GaIn₃Se₂S₂ (space group Pm), cadmium-for-gallium substitution (CdGa), sublattice concentration 1/4; GGA-PBE; cell parameter a 5.113 Å; b lattice parameter 4.043 Å; unit cell dimension c 10.61 Å; average nearest-neighbor distance at the 4-coordinate dopant site 2.710 Å; lattice volume change on a per-atom basis 1.802 %
AlGa₃O₆ (space group Cm); HSE06@PBE; computed largest eigenvalue gap in the neighborhood of the Fermi level 4.184 eV; computed HOMO-LUMO gap 4.184 eV [experiment: Al0.5Ga1.5O3 (alloy, monoclinic beta, C2/m): band gap 5.15 eV (film, XPS energy loss onset)]